Simulation summary

crystal  space group  functional  remark  theoretical VBM–CBM gap [eV]  lab value
CaCuO2  Cmcm  r2SCAN  -  1.23  CaCuO2 (P4/mmm): band gap 1.5 eV
YIrO5  C2/c  r2SCAN  -  0.00  -
GeTaF7  P21  r2SCAN+rVV10  -  4.76  -
Sr4BiAsO  I4mm  r2SCAN+rVV10  -  1.42  -
FeScIrO6  P-31c  r2SCAN+U  -  0.11  -
Ba2CaGa2P4  C2/m  r2SCAN+rVV10  -  0.47  -
SrAu2SiS4  I222  r2SCAN+rVV10  -  1.06  -
CuSbF7  Imma  r2SCAN  -  1.51  -
MgZnMnO4  Imma  r2SCAN+U  -  1.69  -
AgReO4  I41/a  r2SCAN  -  2.45  -
dicalcium ferrite  Pnma  r2SCAN+U  -  2.21  -
Sr4SbPO  I4mm  r2SCAN+rVV10  -  1.49  -
Mg(BF4)2  C2/m  r2SCAN+rVV10  -  9.23  -
Au2SnS3  Cmc21  r2SCAN+rVV10  -  1.39  -
rhombohedral antimony triiodide  -  r2SCAN+rVV10  -  2.25  band gap 2.3 eV
antifluorite lithium telluride  -  r2SCAN  -  2.94  -
orthorhombic calcium fluoride  -  r2SCAN  -  8.73  CaF2 (Fm-3m): band gap 12.0 eV (298 K)
CsLi(NH2)2  P6222  r2SCAN  -  2.86  -
LaO(O2)  Cmcm  r2SCAN  -  0.81  -
SrLaMnNbO6  Pc  r2SCAN+U  -  2.45  -
Cu2PO4  P-1  r2SCAN  -  0.00  -
cubic double perovskite strontium aluminum niobate  -  r2SCAN  -  3.50  -
AlSiTe3  P-31m  r2SCAN+rVV10  -  1.39  -
TbMnO3  Pnma  r2SCAN+U  4f levels left out  0.51  smallest direct gap 1.7 eV (single crystal, 295 K, ellipsometry)